DFT results

- berthierite (FeSb2S4) (space group Pnma): PET-OMAD-S (machine-learned potential) volume 19 Å³ per atom [measured: volume = 21.65 Å³/atom (diffraction)]
- tetragonal Cd2Sn3MgO6 (space group P4mm), under 4.5 GPa: PBE+D3(BJ) volume 15 Å³ per atom
- Al3V3N8 (space group P-6): DFT (LDA) (remark: doubtful) density of states within about 0.4 eV of the Fermi level 0.160 states/eV per atom
- orthorhombic HfGe2SiO8 (space group Pmmm), +1.5% uniaxial strain parallel to [001]: DFT (PBEsol) hole mass (harmonic mean over directions) 1.821 m_e, energy relative to the unstrained cell 2.949 meV/atom, uniaxial stress, positive in tension 6.722 GPa
- GeSi4 (space group R3m), +2% biaxial strain in the (10-10) plane: mBJ hole mass (harmonic mean over directions) 0.227 m_e
- CuSe (space group F-43m): SevenNet-l3i5 (machine-learned potential) volume 21 Å³ per atom [measured: CuSe (P63/mmc): volume = 19.31 Å³/atom (diffraction)]
- cubic K (space group Im-3m): DFT (r2SCAN) volume 76 Å³ per atom [measured: volume = 72.23 Å³/atom (78 K, diffraction)]
- cubic SnNi4Hf (space group F-43m): rev-vdW-DF2 density of states within about 0.2 eV of the Fermi level 0.886 states/eV per atom
- monoclinic HfSSe (space group C2/m): r2SCAN+rVV10 (remark: without LO-TO splitting) highest zone-center phonon frequency 315 cm⁻¹
- orthorhombic Sn2GeC7 (space group Imm2): DFT (PBEsol) volume 11 Å³ per atom
- hexagonal SiO2 (space group P6222): RPBE (remark: doubtful: it includes the strain energy of another functional's geometry) energy relative to the C2221 structure 15.14 meV/atom
- monoclinic ZnMnSb2O7 (space group C2), -0.8% uniaxial strain parallel to [010]: DFT (LDA) volume 14 Å³ per atom